Computed values

crystal  space group  system  functional  remark  result  measured
CeLaZn4  Imm2  under biaxial strain of +0.75% in the (001) plane  DFT (PBEsol)  -  a 4.583 angstrom; b lattice parameter 7.382 angstrom; cell parameter along the c axis 7.288 angstrom; theoretical density 7.280 g/cm³; mean nearest-neighbour (NN) spacing 2.730 angstrom; smallest first-neighbour distance of lanthanum 3.097 angstrom  -
TiMn5Sn2  Amm2  -  DFT (PBE)  doubtful  a 4.383 angstrom; b lattice parameter 5.725 angstrom; cell parameter along the c axis 9.322 angstrom; theoretical density 7.950 g/cm³; mean nearest-neighbour (NN) spacing 2.541 angstrom; smallest first-neighbour distance of titanium 2.473 angstrom  -
Ba2FeGaF9  P2_1  -  PBE+U  -  a 5.850 angstrom; b lattice parameter 7.657 angstrom; cell parameter along the c axis 9.056 angstrom; conventional unit-cell parameter β 91.80 deg  -
CeHf3Si4  Pm  -1% uniaxial deformation along [100]  r2SCAN meta-GGA  -  a 5.312 angstrom; b lattice parameter 3.814 angstrom; cell parameter along the c axis 7.216 angstrom; theoretical density 8.953 g/cm³; mean nearest-neighbour (NN) spacing 2.611 angstrom; smallest first-neighbour distance of cerium 2.813 angstrom  -
HgGa2S4  C2  -  DFT (PBEsol)  -  a 7.794 angstrom; b lattice parameter 10.23 angstrom; cell parameter along the c axis 5.512 angstrom; theoretical density 5.005 g/cm³  HgGa2S4 (defect chalcopyrite, I-4): density = 5 g/cm³
Zn2ScAl3O8  R-3m  under biaxial strain of +1.6% in the (0001) plane  DFT (PBEsol)  -  a 5.875 angstrom; cell parameter along the c axis 14.47 angstrom; theoretical density 4.429 g/cm³; mean nearest-neighbour (NN) spacing 1.957 angstrom; smallest first-neighbour distance of scandium 2.071 angstrom; maximum distance from Sc to its first-shell neighbors 2.071 angstrom  -
Sc2CaSnO6  R3  -  DFT (PBE)  -  a 5.499 angstrom; cell parameter along the c axis 14.68 angstrom; theoretical density 4.466 g/cm³; mean nearest-neighbour (NN) spacing 2.095 angstrom  -
TiCoNi2Si8  Cmmm  -  DFT (PBEsol)  -  a 7.214 angstrom; b lattice parameter 12.39 angstrom; cell parameter along the c axis 3.696 angstrom; theoretical density 4.514 g/cm³; mean nearest-neighbour (NN) spacing 2.339 angstrom  -
MoSSe  P-6m2  under biaxial strain of -2% in the (0001) plane  PBE+D3(BJ)  -  a 3.146 angstrom; cell parameter along the c axis 12.49 angstrom; theoretical density 6.419 g/cm³; mean nearest-neighbour (NN) spacing 2.452 angstrom; smallest first-neighbour distance of molybdenum 2.399 angstrom; maximum distance from Mo to its first-shell neighbors 2.505 angstrom  -
ZrAgZnC2  I-4m2  at 6 GPa  DFT (PBE)  -  a 3.985 angstrom; cell parameter along the c axis 11.38 angstrom; theoretical density 5.301 g/cm³; mean nearest-neighbour (NN) spacing 2.084 angstrom; smallest first-neighbour distance of zinc 2.149 angstrom; maximum distance from Zn to its first-shell neighbors 2.149 angstrom  -
Mo2Sn3S10  C2/m  -1.2% uniaxial deformation along [010]  rev-vdW-DF2  -  a 22.21 angstrom; b lattice parameter 3.436 angstrom; cell parameter along the c axis 8.495 angstrom; theoretical density 4.556 g/cm³; mean nearest-neighbour (NN) spacing 2.501 angstrom; smallest first-neighbour distance of tin 2.536 angstrom  -
orthorhombic WP2  -  -2% uniaxial deformation along [010]  DFT (PBE)  -  a 3.202 angstrom; b lattice parameter 10.99 angstrom; cell parameter along the c axis 5.029 angstrom; theoretical density 9.223 g/cm³; mean nearest-neighbour (NN) spacing 2.265 angstrom; smallest first-neighbour distance of phosphorus 2.160 angstrom  WP2 (beta, orthorhombic, Cmc21): a = 3.165, c = 4.973 Å (Cmc21 setting, on the paper's own axes); unstrained WP2 (MoP2 type, Cmc21): density = 9.17 g/cm³
BaCaZr2O6  Pm  -  DFT-LDA  -  a 4.186 angstrom; b lattice parameter 5.806 angstrom; cell parameter along the c axis 5.806 angstrom; theoretical density 5.364 g/cm³; mean nearest-neighbour (NN) spacing 2.143 angstrom; conventional unit-cell parameter β 90.10 deg  -
Bi2TiWO8  C2  -1.2% uniaxial deformation along [010]  DFT (PBE)  -  a 7.105 angstrom; b lattice parameter 11.31 angstrom; cell parameter along the c axis 5.046 angstrom; theoretical density 8.157 g/cm³; mean nearest-neighbour (NN) spacing 1.950 angstrom; smallest first-neighbour distance of tungsten 1.853 angstrom  -
1T-SnSe2  P-3m1  at 3 GPa  r2SCAN+D3(BJ)  -  a 3.783 angstrom; cell parameter along the c axis 5.872 angstrom; theoretical density 6.314 g/cm³; mean nearest-neighbour (NN) spacing 2.691 angstrom; average of the 6 shortest interatomic distances from the Sn site 2.691 angstrom  SnSe2 (P-3m1) at ambient pressure: a = 3.808, c = 6.129 Å (powder X-ray diffraction); SnSe2 (trigonal, P-3m1) at ambient pressure: density = 6.01 g/cm³
GeSc2TeS3  Imm2  under biaxial strain of +3.6% in the (001) plane  DFT-LDA  -  a 5.524 angstrom; b lattice parameter 5.573 angstrom; cell parameter along the c axis 10.21 angstrom; theoretical density 4.081 g/cm³; mean nearest-neighbour (NN) spacing 2.474 angstrom; smallest first-neighbour distance of tellurium 2.795 angstrom  -
MgGeO3  C2/m  -  DFT (PBEsol)  -  a 12.63 angstrom; b lattice parameter 3.037 angstrom; cell parameter along the c axis 5.796 angstrom; theoretical density 4.425 g/cm³; mean nearest-neighbour (NN) spacing 1.805 angstrom; conventional unit-cell parameter β 101.9 deg  MgGeO3 (ilmenite, R-3): density = 4.97 g/cm³
Sc2SeTe2  -  2D slab  DFT (PBEsol)  -  a 4.006 angstrom; mean nearest-neighbour (NN) spacing 2.766 angstrom; thickness d from the bottommost to the topmost atom 6.648 angstrom; smallest first-neighbour distance of scandium 2.614 angstrom; maximum distance from Sc to its first-shell neighbors 2.999 angstrom  -
Ag5CuSn2  Pm  -1% uniaxial deformation along [001]  DFT-LDA  -  a 5.015 angstrom; b lattice parameter 4.638 angstrom; cell parameter along the c axis 5.807 angstrom; theoretical density 10.33 g/cm³; mean nearest-neighbour (NN) spacing 2.817 angstrom; smallest first-neighbour distance of copper 2.808 angstrom  -
CdCr3Ni8O16  P-4m2  -  PBE+U  -  a 5.948 angstrom; cell parameter along the c axis 8.515 angstrom  -
TmZrSb  I4/mmm  -  DFT (PBEsol)  -  a 4.271 angstrom; cell parameter along the c axis 16.31 angstrom; theoretical density 8.529 g/cm³; mean nearest-neighbour (NN) spacing 3.051 angstrom; smallest first-neighbour distance of thulium 3.092 angstrom; maximum distance from Tm to its first-shell neighbors 3.159 angstrom  a = 4.174 Å (powder X-ray diffraction)
Ta2NbW2C5  C2/m  +1.5% uniaxial deformation along [001]  r2SCAN meta-GGA  -  a 10.40 angstrom; b lattice parameter 3.115 angstrom; cell parameter along the c axis 7.780 angstrom; theoretical density 13.38 g/cm³; mean nearest-neighbour (NN) spacing 2.183 angstrom; smallest first-neighbour distance of tungsten 2.145 angstrom  -
CrMnP2S6  C2  -  rev-vdW-DF2  -  a 5.897 angstrom; b lattice parameter 10.21 angstrom; cell parameter along the c axis 6.559 angstrom; theoretical density 3.180 g/cm³; mean nearest-neighbour (NN) spacing 2.151 angstrom; conventional unit-cell parameter β 107.2 deg  -
TiNbAlC  P-6m2  -  DFT (PBEsol)  -  a 3.052 angstrom; cell parameter along the c axis 13.80 angstrom; theoretical density 5.364 g/cm³; mean nearest-neighbour (NN) spacing 2.303 angstrom; smallest first-neighbour distance of aluminum 2.856 angstrom; maximum distance from Al to its first-shell neighbors 3.052 angstrom  -